First-principles data

According to LDA, silver rhodium sulfide (AgRhS2) (P3m1) (remark: doubtful: it includes the strain energy of another functional's geometry) has a ΔH_f of -0.36 eV atom⁻¹.
At the HSE06 level, Mn2CuAs2O8 (P-1) shows a highest spin moment of any atom of 4.593 μ_B.
At the PBEsol level, Ga2PN (P4/mmm) (+2.4% isotropic strain within the (001) plane) (remark: without LO-TO splitting) shows a top zone-centre optical mode of 423 cm^-1.
At the vdW-DF3-opt1 level, potassium platinum sulfide (K2PtS2) (Cmc2_1) (at 1 gigapascals) shows a mean atomic volume of 23.4 Å3/atom. In experiments on K2PtS2 (Immm) at ambient pressure, the volume is 23.82 Å³/atom (diffraction).
At the MACE-MPA-0 (machine-learned potential) level, sodium scandium titanium oxide (NaScTi2O6) (R3) shows a G_Hill of 58.27 GPa, a Young's modulus (Voigt–Reuss–Hill average) of 151.2 GPa, a stiffness matrix element C11 of 258.3 GPa, a stiffness matrix element C12 of 108.3 GPa, a stiffness matrix element C13 of 57.83 GPa and a stiffness matrix element C33 of 186.3 GPa.
At the r2SCAN+D3(BJ)-ATM level, gallium niobium oxide (GaNbO4) (Pnc2) (remark: doubtful) shows an electron band mass of 2.57 m_0.
According to MACE-MPA-0 (machine-learned potential), Sr2RuRhFe2Si4 (C222) has a ΔH_f of -0.56 eV atom⁻¹.
At the PBEsol level, BaTiAs2O8 (P-3m1) shows a hole eff. mass (directional harmonic avg.) of 1.785 m_0, a G_Hill of 38.01 GPa, a Young's modulus (Voigt–Reuss–Hill average) of 96.11 GPa, a stiffness matrix element C11 of 160.6 GPa and a stiffness matrix element C12 of 89.48 GPa.
According to r2SCAN, cadmium mercury zinc telluride (CdHg2ZnTe4) (P-4m2) (-2% isotropic strain within the (110) plane) has a mean atomic volume of 33.1 Å3/atom.
At the PET-MAD-S 1.6 (machine-learned potential) level, silver copper thallium sulfide (AgCuTl2S4) (I-42m) (+3.6% isotropic strain within the (001) plane) shows a mean atomic volume of 24.1 Å3/atom.
At the r2SCAN+SOC level, BaMgSe2 (Pmmn) shows a hole eff. mass (directional harmonic avg.) of 0.520 m_0.
According to HSE06, potassium indium hydride (KInH2) (Cmcm) (remark: doubtful: two programs disagree under PBEsol) has a D_calc of 2.923 g/cm^3, a ⟨d_NN⟩ of 2.081 angstrom and a lattice parameter a of 5.592 angstrom.
At the LDA+U level, zinc cadmium mercury selenide (ZnCd2HgSe4) (Cm) shows a mean atomic volume of 25.8 Å3/atom.
According to RPA@PBEsol, TiIrPtAu intermetallic (Pmmm) (remark: doubtful: it includes the strain energy of another functional's geometry) has a ΔH_f of -0.56 eV atom⁻¹.
At the PBEsol level, niobium tungsten titanium carbide (Nb2WTiC4) (Cm) (remark: doubtful) shows a ρ(300 K) of 191.7 micro-ohm cm.
At the HSE06 level, Cr2Rh intermetallic (Fd-3m) shows a lowest Γ-point phonon frequency excluding acoustic modes (imaginary reported as negative) of -435.1 cm^-1.